First-principles data

Compound & Symmetry & System & experiment & Functional & Remark & Result \\
\hline
Hf2V2GeSi & P4mm & - & - & PBE & - & a-axis length 3.683 Å; c-axis length 7.229 Å \\
ordered GaTe$_{0.5}$Se$_{0.5}$ & P3m1 & isolated sheet, 3L & - & PBE+D3(BJ) & - & energy of cleavage 0.32 J m⁻² \\
ordered CdS$_{0.5}$Se$_{0.5}$ (11$\bar{2}$0) & R3m & 6.3 Å thick & - & PET-OMAD-S+D3(BJ) (machine-learned potential) & - & surface energy per unit area 0.62 J m⁻² \\
wurtzite-derived β-GaCuO$_2$ & - & - & volume = 11.90 Å³/atom (293 K, diffraction) & MACE-MPA-0 (machine-learned potential) & - & atomic volume 12.4 A^3/atom \\
C15 Bi$_2$K & - & substitutional Cs impurity at the K site, 1/8 substitution & - & optB86b-vdW & doubtful: the k-mesh, or the interpolation on it, may be too coarse & electronic density of states near the Fermi level (within about 0.4 eV) 0.288 states/eV per atom \\
ordered W$_{0.5}$Mo$_{0.5}$Se$_2$ & P$\bar{6}$m2 & neutral Se-on-W antisite, 24 atoms per supercell, pure elements as reference & - & TPSS & doubtful: it includes the strain energy of another functional's geometry & defect formation enthalpy ΔH$_f$ 4.95 eV \\
SnSi5 & Imm2 & (010) surface, 17.8 Å film, hydrogen-capped & - & HSE06@PBE & - & electron affinity 3.46 eV \\
Ir (110) & - & 4.1 Å thick & bulk Ir (Fm-3m): band gap = 0 eV (a metal, no gap) & r2SCAN+rVV10 & - & calculated VBM–CBM gap 0.00 eV \\
2H-WTe$_2$ & P6$_3$/mmc & isolated sheet, 4L & - & LDA & - & electron affinity 4.01 eV \\
GeSiO4 & P21/c & (001) surface, 9.3 Å film & - & PBEsol+D3(BJ) & - & electron affinity 4.55 eV \\
Sn$_2$Cu$_3$Ag$_3$ & Pmm2 & - & - & PBEsol & - & electronic density of states near the Fermi level (within about 0.4 eV) 0.279 states/eV per atom \\
ordered ZrS$_{0.5}$SeTe$_{0.5}$ & P3m1 & substitutional Bi impurity at the Te site (site 2 of 2), 1/8 substitution & - & r²SCAN & doubtful: it includes the strain energy of another functional's geometry & substitution energy E$_{sub}$ 1.49 eV \\
ordered AlAs$_{0.25}$P$_{0.25}$Sb$_{0.5}$ & Pm & substitutional Si impurity at the Sb site (site 2 of 2), 1/8 substitution & - & PBE & doubtful & calculated largest E$_g$ near the Fermi energy 0.441 eV \\
ordered InTe$_{0.5}$Se$_{0.5}$ & R3m & isolated sheet, 1-layer & - & r2SCAN+D3(BJ) & doubtful & electron affinity 3.99 eV \\
PtAg & P-6m2 & (11-20) surface, 5.6 Å film & - & PBE & - & electronic density of states near the Fermi level (within about 0.2 eV) 0.571 states/eV per atom \\
Ag3Al & Pmmn & (100) surface, 6.9 Å film & - & LDA & - & work function Φ 4.79 eV \\
C15 TaCo2 & Fd-3m & Pt substituting for Co, 1 in 16 & - & LDA & - & electronic density of states near the Fermi level (within about 0.4 eV) 1.453 states/eV per atom; spin polarization P close to the Fermi level -4.83 %; total spin magnetic moment of the cell 2.245 Bohr magnetons; maximum site-projected spin moment 0.166 Bohr magnetons \\
1T-TaS2 & P-3m1 & sheet, 2 layers & - & rVV10 & - & energy of cleavage 0.49 J m⁻² \\
Th$_3$YP$_7$Cl & Cm & long dopant–dopant distance & - & r²SCAN & - & a-axis length 14.54 Å; b 7.909 Å; c-axis length 11.72 Å; minimum Cl–Cl separation 5.281 Å \\
Co$_3$Se$_4$ (001) & C2/m & 5.3 Å thick & - & PET-OMat-S (machine-learned potential) & - & surface energy per unit area 0.69 J m⁻² \\
CuAgBr$_2$ & P3m1 & - & - & PET-OMat-S (machine-learned potential) & - & ΔH$_f$ -0.39 eV/atom \\
layered LiCoO2 & - & F(O), 1 in 14 & - & HSEsol & - & calculated largest E$_g$ near the Fermi energy 1.666 eV; calculated occupied-unoccupied gap 0.994 eV; total spin magnetic moment of the cell 1 Bohr magnetons; maximum site-projected spin moment 0.371 Bohr magnetons \\
SbBN$_2$ & R3m & - & - & PBE+D3 & - & electronic density of states near the Fermi level (within about 0.2 eV) 0.226 states/eV per atom; Fermi velocity averaged over the Fermi surface 5.076 10⁵ m/s \\
VSc$_2$N$_3$ (10$\bar{1}$0) & P$\bar{3}$m1 & 7.9 Å thick & - & LDA & - & surface energy per unit area 2.84 J m⁻² \\
Ga$_2$InPAs$_2$ & P3m1 & substitutional Si impurity at the Ga site (next to 1 As and 3 P), Si doping level: 12.5% & - & HSEsol & doubtful & total spin magnetic moment of the cell 0.000 Bohr magnetons; maximum site-projected spin moment 0.000 Bohr magnetons \\
antifluorite K$_2$O & - & - & - & HSE06 & - & calculated direct band gap 3.675 eV \\
ordered Ge$_{0.375}$Si$_{0.625}$ & Pmm2 & substitutional Sn impurity at the Ge site (site 1 of 3), 1/12 substitution & - & PET-OMAD-S (machine-learned potential) & - & substitution energy E$_{sub}$ 0.44 eV \\
ordered SrZr$_{0.5}$Ti$_{0.5}$O$_3$ (100) & I4/m & 8.4 Å thick & - & PBE & - & ionization potential 6.00 eV \\
wurtzite AlAs & - & neutral As interstitial, calculated in a cell of 36 atoms & undoped AlAs (zinc blende, F-43m): band gap = 2.2 eV (300 K) & HSE03 & - & calculated largest E$_g$ near the Fermi energy 0.716 eV; calculated occupied-unoccupied gap 0.000 eV; total spin magnetic moment of the cell 1 Bohr magnetons; maximum site-projected spin moment 0.133 Bohr magnetons \\
InTe & R3m & - & InTe (I4/mcm): band gap = 0.22 eV (polycrystal, optical absorption) & PBE+D3(BJ) & - & calculated direct band gap 0.250 eV \\
tausonite (TiSrO$_3$) & - & substitutional Ni impurity at the Ti site, 1/8 substitution & - & LDA & - & a-axis length 3.833 Å; average bond length at the dopant site (6 nearest neighbors) 1.870 Å; change in average atomic volume -1.700 % \\
WMo3Se2Te6 & Pm & sheet, 2 layers & - & PBE+D3(BJ) & - & electronic density of states near the Fermi level (within about 0.2 eV) 0.293 states/eV per atom \\